formula & space group & system & experiment & theory & remark & result \\
\hline
TaAl3 & Pm-3m & - & - & HSE06 & - & mean density of states in a window of roughly ±0.2 eV centred on E$_{F}$ 0.452 states/eV per atom; average band velocity magnitude at E$_{F}$ 6.615 10⁵ m/s \\
titanium silicide (Ti$_{3}$Si$_{4}$) & I4/mmm & in the unit cell of W$_{3}$Si$_{4}$ & - & PBEsol+DMFT & - & maximum long-time d-shell magnetic moment in the paramagnetic phase 0.203 μ_B; maximum equal-time d-shell moment 1.652 μ_B; quasi-particle mass in units of the bare band mass 1.158 \\
Ta-Ti-Mo-Rh compound TaTiMoRh & P4mm & - & - & optB88-vdW & - & mean density of states in a window of roughly ±0.2 eV centred on E$_{F}$ 0.543 states/eV per atom; average band velocity magnitude at E$_{F}$ 2.997 10⁵ m/s \\
Cs$_{2}$SnBrCl$_{3}$I$_{2}$ & Fmm2 & - & - & r²SCAN & - & volume 38 A^3/atom \\
AgCo$_{2}$BO$_{4}$ & I$\bar{4}$2m & - & - & rVV10 & not the ground state & magnetization M 0.8 μB/atom \\
hafnium iridium bismuth antimonide (Hf$_{2}$Ir$_{2}$BiSb) & P$\bar{4}$m2 & - & - & GGA-PBEsol & - & min. optical phonon freq. at Γ (imag. as negative) 92.77 1/cm \\
HfCrPt4 & Pmmm & - & - & WC & not the ground state & mean density of states in a window of roughly ±0.2 eV centred on E$_{F}$ 0.686 states/eV per atom; spin polarization P close to the Fermi level 18.32 %; maximum site-projected spin moment 1.942 μ_B \\
Ni-Ga-Al-Sn compound Ni$_{6}$Ga$_{4}$AlSn & I4/mmm & - & - & MACE-MPA-0 (machine-learned potential) & without LO-TO splitting & highest phonon wavenumber at q = 0 (without LO–TO splitting) 266 1/cm \\
AgAlSiTe3Se & P1 & - & - & TASK & doubtful & m$_{h}$* (harmonic average over directions) 1.214 m_e \\
BaAu2P4 & Fddd & +2% biaxial strain in the (010) plane & unstrained BaAu2P4 (Fddd): volume 22.54 Å³/atom (293 K, diffraction) & N12 & - & volume 23 A^3/atom \\
silver cadmium iodide (Ag$_{2}$CdI$_{4}$) & I$\bar{4}$2m & - & - & r2SCAN+rVV10 & - & theoretical minimum direct band gap 2.151 eV \\
CdPbSSe & P3m1 & on the lattice of CdHgSSe & - & AK13 & - & theoretical minimum direct band gap 2.140 eV \\